Computed values

Crystal	Space group	System	Theory	Result	experimental value
titanium nitride fluoride	P4/nmm	-	r2SCAN+rVV10	net magnetic moment μ 0.00 μB/atom	-
strontium orthotellurate	I41/a	-	hybrid DFT (HSE06)	net magnetic moment μ 0.00 μB/atom	-
HgAs4	P212121	temperature: 600, bands: hse06, carriers: electrons, doping: 19	r2SCAN's bands fitted to HSE06's (with spin-orbit coupling)	input bandgap (HSE06+SOC) 1.08 eV	-
tetragonal copper(I) sulfide	-	-	hybrid DFT (HSE06)	calculated minimum direct band gap 1.56 eV; volumetric mass density 5.83 g/cm3; ΔE vs. competing phases 20 meV per atom	density 5.93 g/cm³ (tetragonal, quenched high-pressure form, specific gravity); Cu2S (monoclinic low chalcocite, P21/c): smallest direct gap 1.47 eV (nanostructure, film, UV-visible reflectance)
Zr3GeO	Cmcm	(1 3 0) slab	DFT (r2SCAN)	vacuum work function 3.64 eV	-
Nb2CH	P3m1	-	DFT (r2SCAN)	shear modulus 113 GPa; modulus of elasticity 291 GPa	-
CsCl-type LiHg	Pm-3m	-	r2SCAN+rVV10	plasma frequency anisotropy ωp,mid/ωp,max along the principal axes 1; planar-surface αs 19 %; light transmittance τv of a layer of thickness 10 nm under daylight illumination 23 %	-
vysotskite (PdS)	P42/m	-	hybrid DFT (HSE06)	calculated minimum direct band gap 1.07 eV	band gap 1.6 eV
Ti2Ta2N5	C2/m	-	DFT (r2SCAN)	plasma frequency anisotropy ωp,mid/ωp,max along the principal axes 0.62; planar-surface αs 44 %; light transmittance τv of a layer of thickness 200 nm under daylight illumination 0.00 %; LSPR quality factor −ε′/ε″ (λ = 555 nm) 0.16; optical reflectance for 555 nm light 40 %; absolute reflectance anisotropy between polarizations at 555 nm 8 points	-
Lu4As3Se	Cmmm	spin-orbit: if heavy	the Boltzmann equation for a metal (on r2SCAN's electron-phonon coupling, with PBEsol's spin-orbit correction)	ρph(300 K) from r2SCAN with any SOC correction 16.02 μΩ·cm; minimum over directions of the phonon-limited resistivity ρ at room temperature (r2SCAN, with SOC correction if any) 15.95 μΩ·cm; ρ_max/ρ_min over directions (r2SCAN, SOC-corrected where applicable) 1.01; r2SCAN electron mean free path at room temperature, including any spin-orbit correction 15.9 nm; Drude relaxation time at room temperature (r2SCAN, with any spin-orbit correction) 18.0 fs; electrical resistivity of a square nanowire 8 nm wide at room temperature (r2SCAN, with any SOC correction) 32.7 μΩ·cm	-
Tc3N	P63/mmc	-	DFT (r2SCAN)	volumetric mass density 10.70 g/cm3; cohesive energy per atom 6.04 eV per atom; total DOS at the Fermi energy 0.645 per eV per atom	-
K3Mo4O12	Im-3m	-	DFT (r2SCAN)	bulk elastic modulus 215 GPa	-
ordered OsTe0.75Se1.25	Pm	-	r2SCAN+rVV10, harmonic	lowest r2SCAN phonon frequency at zone-boundary points q = G/2 (negative if imaginary) 49 cm⁻¹; r2SCAN wavenumber of the highest optical mode at Γ excluding the non-analytical term 278 cm⁻¹; lowest zone-centre optical mode frequency calculated with r2SCAN (negative if imaginary) 81 cm⁻¹; centre of gravity of the r²SCAN vibrational density of states 181 cm⁻¹; zero-point energy (ZPE) calculated with r2SCAN 33.7 meV per atom; band-edge frequency ratio f_upper/f_lower of the first phononic bandgap calculated with r2SCAN (1 if no gap exists) 1	-
Co5Pt	Cmmm	double counting: fixed, bands: r2scan, kelvin: 600	r2SCAN+DMFT at 600 K with a fixed double counting	resistivity change with the assumed scattering rate scaled by 0.1 44 %; paramagnetic DMFT electronic thermal conductivity at 600 K 53.3 W/(m·K)	-
MgTeO4	Cmmm	-	hybrid DFT (HSE06)	ΔHf -1.60 eV per atom	-
PtWO4	P-1	-	r2SCAN+U	volume 12.9 Å³/atom	-
Bi2AsTe2SI3	P3m1	-	hybrid DFT (HSE06)	calculated minimum direct band gap 1.27 eV	-
InGeSe	R-3m	carriers: both	HSE06 with spin-orbit coupling where it matters, at 300 K	density of states effective mass for electrons mde with the HSE06 hybrid functional 0.08 mₑ; HSE06 hole DOS mass 0.42 mₑ	-
cesium lead fluoride	Amm2	-	HSE06 with spin-orbit coupling	Rashba-like share of the spin pattern at the top of the valence band (HSE06 hybrid functional) 100 %	-
AgGa3Te5	R3	-	r2SCAN+rVV10	volumetric mass density 5.94 g/cm3; ΔE vs. competing phases 16 meV per atom; cohesive energy per atom 3.08 eV per atom	-
RaSrCu4O8	Cmmm	-	hybrid DFT (HSE06)	calculated band gap 2.65 eV	-
Na5Mn2ScF12	P-1	-	a learned potential, harmonic, on a structure that the potential relaxed and DFT didn't	wavenumber of the lowest-lying q = 0 optical phonon computed with an ML potential (negative for an unstable mode) 52 cm⁻¹; highest zone-centre mode wavenumber from an ML force field neglecting LO/TO splitting 532 cm⁻¹; lowest phonon frequency at cell-doubling wavevectors from a machine-learning potential (negative if imaginary) 46 cm⁻¹; imaginary soft-mode frequency from an ML potential (most negative value, 0 if none) 0 cm⁻¹; highest phonon frequency from a machine-learned interatomic potential 578 cm⁻¹; average phonon frequency from a machine-learning interatomic potential 242 cm⁻¹	-
TlGe2PTe4	Cmmm	-	DFT (r2SCAN)	calculated band gap 0.07 eV	-
In2AsTe4	R-3m	-	rVV10	volumetric mass density 6.12 g/cm3; ΔE vs. competing phases 52 meV per atom; total DOS at the Fermi energy 0.34 per eV per atom	-
GaSb3O6	P21	-	Meep, on r2SCAN+rVV10 with the gap of HSE06	ER of the wire-grid polarizer (WGP) at 193 nm 43.4 dB; pass-axis transmittance of the wire grid at 193 nm 28 %	-
WAlGe	P3212	-	DFT (PBEsol)	ΔHf -0.14 eV per atom	-
La3AlCrS7	P63	-	hybrid DFT (HSE06)	calculated band gap 1.70 eV	-
TiVSi4	F222	-	DFT (PBEsol)	bulk elastic modulus 169 GPa	-
LaBiO4	C2/c	-	Boltzmann equation in r2SCAN	off-diagonal share of the lattice thermal conductivity at room temperature from r2SCAN Boltzmann transport 7.00 %; lattice thermal conductivity anisotropy κ_max/κ_min at room temperature (r2SCAN) 1.5; lattice thermal conductivity along the least conductive direction at room temperature (r2SCAN) 3.71 W/(m·K); mean phonon Γ/ω (r2SCAN, 300 K) 2.4 %; κl,avg (300 K, phonon BTE, r2SCAN) 4.36 W/(m·K)	-
MgIn	P4/mmm	(101) surface	r2SCAN+rVV10	specific surface energy 0.65 J/m2	-
Ba3Al6Ge2O16	C2	(1 1 0) slab	DFT (r2SCAN)	specific surface energy 1.25 J/m2	-
InSi2P	P21	-	r2SCAN+rVV10	static εr 13.9	-